Calculated properties

Task: estimate the WC result for orthorhombic FeW₇Ni₂ [Amm2] (remark: doubtful: it includes the strain energy of another functional's geometry).
Answer: E_form 0.11 eV/atom

Experiment gives TiSi2 (Fddd) a formation enthalpy of -170.9 kJ/mol (powder, high-temperature calorimetry).
Q: What does DFT (LDA) give for C49 TiSi2 [Cmcm] (remark: doubtful: it includes the strain energy of another functional's geometry)?
A: The E_form is -0.63 eV/atom.

Task: estimate the SevenNet-0+D3(BJ) (machine-learned potential) result for a 2D slab of rhombohedral In₂SeS [R3m] (1 layer).
Answer: E_form -0.48 eV/atom

Q: What does DFT (PBEsol) give for a 2D slab of HfZr₃Sn₄Te₁₆ (remark: doubtful: it includes the strain energy of another functional's geometry)?
A: The E_form is -0.39 eV/atom.

Task: estimate the DFT (PBEsol) result for Ta3W3C5 [Cm].
Answer: E_form -0.30 eV/atom

Task: estimate the DFT (PBEsol) result for orthorhombic TiNb₂CN₂ [Imm2].
Answer: E_form -1.26 eV/atom

Q: What does DFT (r2SCAN) give for HfWN2 [P-6m2]?
A: The E_form is -1.01 eV/atom.

Task: estimate the DFT (PBE) result for rhombohedral SnSi₆C₇ [R3m].
Answer: E_form -0.03 eV/atom